Mg2Ge3O8, (100)-oriented slab, ≈10-Å-thick layer with the outermost Mg substituted by Zn, indices in the ordered crystal's lattice basis by DFT (PBEsol) => electron affinity (EA) 3.74 eV
MnRh2Ti (Fm-3m) by DFT (PBEsol) => density of states within about 0.4 eV of the Fermi energy 0.487 states/eV per atom, electron spin polarization in an energy window around E_F 2.61 %, largest local magnetic moment (spin contribution) 3.658 μB
HfNBr (Pmmn) by hybrid DFT (HSE06) => calculated maximum bandgap in the neighbourhood of the Fermi energy 3.216 eV, calculated HOMO-LUMO energy gap ΔE_HL 3.216 eV
tetragonal stannic oxide (SnO2) (I4/m), (100) face, slab thickness = 10.8 Å by PBE+D3 => VBM depth below vacuum 7.55 eV [lab value: SnO2 (P42/mnm): ionisation energy 8.6 eV]
tetragonal ordered Sn0.5Si0.5O2(100) surface (P-42_1m), slab thickness = 9.1 Å by PBE0@PBE => VBM depth below vacuum 9.10 eV
orthorhombic ordered InP0.6Sb0.4(100) surface (Imm2), slab thickness = 4.3 Å by r2SCAN+D3(BJ) => VBM depth below vacuum 5.37 eV
orthorhombic ZnGeN2 (Pna21), (010) surface, 9.7 Å film by HSE06@PBE => calculated E_g (direct) 2.840 eV [lab value: bulk ZnGeN2 (Pna21): band gap 3.2 eV]
3R-molybdenum disulphide (R3m), two-dimensional crystal, 2-layer by DFT-LDA (remark: doubtful) => VBM depth below vacuum 5.41 eV [lab value: MoS2 (2H monolayer, P63/mmc): ionisation energy 6.02 eV (monolayer, UPS)]
cubic Ba2CaOsO6 (Fm-3m) by DFT-LDA => cell parameter a 8.236 Å [lab value: a = 8.362 Å (B-site ordered cubic double perovskite, powder, 280 K, Rietveld refinement)]
SrPbHf2Si6O18 (P312) by DFT (PBEsol) => directional harmonic mean hole mass ⟨1/m_h*⟩⁻¹ 1.929 mₑ, alloy formation enthalpy from the P-6c2 parent compounds PbHfSi3O9 and SrHfSi3O9 -0.120 meV per atom
trigonal In2GaTe4 (P3m1), two-dimensional crystal, layer count 1 by PBE+rVV10L (remark: doubtful) => WF 4.09 eV
ordered InSe0.5S0.5, two-dimensional crystal by DFT (PBEsol) => calculated maximum bandgap in the neighbourhood of the Fermi energy 1.730 eV, calculated HOMO-LUMO energy gap ΔE_HL 1.730 eV